First-principles data

According to DFT-r2SCAN, TiNb (space group No. 59) has a density of states within about 0.2 eV of the Fermi level of 1.633 states/eV per atom.
According to DFT-PBEsol, CaAs4 (space group No. 14) has a transverse speed of sound in a polycrystal of 1.869 km/s and an elastic Debye temperature of 209.1 K.
According to PET-OMAD-S (machine-learned potential), Hf4Pt2In5 (space group No. 10) (biaxially strained by -2.25% in the (001) plane) has an energy relative to the unstrained cell of 5.577 meV/atom and a mean in-plane stress, positive in tension of -2.342 GPa.
At the HSE06+D3 level, hcp Ar (space group P63/mmc) shows a calculated smallest direct gap of 10.20 eV and an energy relative to the fcc structure of -0.13 meV/atom. Measurements on Ar (Fm-3m) find a band gap of 14.2 eV (exciton series limit in absorption and reflection).
According to rVV10, C4H6O2S2 (space group No. 2) (under 3 GPa pressure) has a calculated smallest direct gap of 2.225 eV.
At the r2SCAN+D3(BJ) level, CBrN (space group No. 107) shows a calculated band gap of 5.3 eV.
At the DFT-r2SCAN level, KAuH2S2 (space group No. 6) (constrained to the RbAuH2S2 lattice) shows a hole mass (harmonic mean over directions) of 2.152 m_e.
According to vdW-DF2, CrPt5 (space group No. 123) (biaxially strained by -0.5% in the (001) plane) has a density of states within about 0.2 eV of the Fermi level of 1.472 states/eV per atom, a spin polarisation near the Fermi level of 9.78 % and a largest spin moment on one atom of 0.981 μB.
At the DFT-HSE06 level, Mo7Ni3 (space group No. 12) (remark: doubtful: it includes the strain energy of another functional's geometry) shows a formation energy of 0.2 eV/atom.
According to G0W0+BSE, Ba2AgLiTe2F2 (space group P-4m2) (+6.75% shear strain between [001] and [100]) has a reflectance at 589 nm of 17.06 % and a refractive index at 589 nm of 2.407.
According to HSE06@PBE, Zn2CdSe3 (space group No. 36) has a calculated smallest direct gap of 1.964 eV.
At the DFT-r2SCAN level, TaTi3C2Ge2 (space group Pmm2) (+0.8% uniaxial strain along [001]) (remark: doubtful: the average over energy may be far from the value at the Fermi level itself, and can even change the other way) shows a density of states within about 0.2 eV of the Fermi level of 0.525 states/eV per atom.
At the HSEsol level, Sr3Au2Sn3Pb (space group P1) (Cm order with 67% unlike pairs) shows a density of states within about 0.4 eV of the Fermi level of 0.315 states/eV per atom.
According to DFT-PBEsol, Na2BaSrB2O6 (space group Cm) (+1% biaxial strain in the (100) plane) has an energy relative to the unstrained cell of 0.888 meV/atom and a mean in-plane stress, positive in tension of 1.346 GPa.
At the DFT-PBEsol level, Ti3Cr2C2N3 (space group No. 107) (under 12 GPa pressure) shows a density of states within about 0.2 eV of the Fermi level of 0.469 states/eV per atom, a spin polarisation near the Fermi level of 1.99 % and a largest spin moment on one atom of 2.189 μB.
At the r2SCAN+SOC level, V2PdLi (space group No. 123) shows a density of states within about 0.2 eV of the Fermi level of 0.887 states/eV per atom.